Calculations on SbPTe2S4 (space group P1) (on the lattice of AsPTe2S4) with B3LYP yield a calculated band gap of 1.87 eV.

Calculations on copper(I) dicyanamide (space group Pnma) with r2SCAN0 yield a calculated band gap of 5.02 eV.

Calculations on silver selenogallate (space group Pmn21) with hybrid DFT (HSE06) yield a calculated band gap of 0.00 eV. Measurements on AgGaSe2 (I-42d) find a band gap of 1.83 eV.

With TPSSh, we obtain for zinc telluride (space group P6422) (at 2 GPa) a calculated band gap of 1.29 eV. In experiments on ZnTe (cubic, F-43m) at ambient pressure, the band gap is 2.28 eV (300 K, direct).

Calculations on copper germanium selenide (space group Cc) (+2.4% shear strain between [100] and [010]) with DFT (PBEsol) yield a calculated band gap of 0.00 eV. When unstrained Cu2GeSe3 (Cc) is measured, the band gap is 0.81 eV (300 K, optical absorption edge).

Calculations on BaSnCu2P2 (space group P-3m1) with rSCAN yield a calculated band gap of 0.00 eV.

With rVV10, we obtain for SbO2IF8 (space group P21/c) (at 6 GPa) a calculated band gap of 1.91 eV.

With DFT (PBEsol), we obtain for HfZr4Zn (space group P4/mmm) (-0.75% biaxial strain in the (100) plane) a calculated band gap of 0.00 eV.

With B3LYP, we obtain for lead orthostannate (space group I4/mmm) (at 3 GPa) a calculated band gap of 3.56 eV.

With hybrid DFT (HSE06), we obtain for Ba2Mg3Sb2O2 (space group I4/mmm) a calculated band gap of 1.50 eV.

Calculations on ZnBiAlSeTe3 (space group P1) with r2SCANh yield a calculated band gap of 1.18 eV.

With hybrid DFT (HSE06), we obtain for YBiO2Te (space group P21/m) a calculated band gap of 1.98 eV.

Calculations on CoZn3 (space group I4/mmm) with hybrid DFT (HSE06) yield a calculated band gap of 0.00 eV.

Calculations on Zr3Ir2Cu (space group Cmmm) (-3% uniaxial strain along [001]) with WC yield a calculated band gap of 0.00 eV.

With r2SCAN+rVV10, we obtain for WMoSi3C5 (space group R3m) (-4.5% biaxial strain in the (0001) plane) a calculated band gap of 0.00 eV.

Calculations on TlCrIO6 (space group C2) (spins 120° spiral) with Hartree-Fock (remark: doubtful) yield a calculated band gap of 8.34 eV.

Calculations on Pd4Cu3Pb (space group I4/mmm) with DFT (PBEsol) yield a calculated band gap of 0.00 eV.

With DD-PBE0, we obtain for C9H7As3 (space group P-1) a calculated band gap of 1.79 eV.

With optB88-vdW, we obtain for PbSi6CGe6 (space group Cm) a calculated band gap of 0.00 eV.

Calculations on Ba3FeSn2O9 (space group P-3m1) with MS1 yield a calculated band gap of 0.00 eV.

With MVS, we obtain for LaIrFeB2 (space group I-4m2) a calculated band gap of 0.00 eV.

With hybrid DFT (HSE06), we obtain for BaSrZn6In (space group P3m1) a calculated band gap of 0.00 eV.

With HSEsol, we obtain for AuAg3 (space group Pmm2) a calculated band gap of 0.00 eV.

With DFT (r2SCAN), we obtain for TaIn2 (space group P6222) a calculated band gap of 0.00 eV.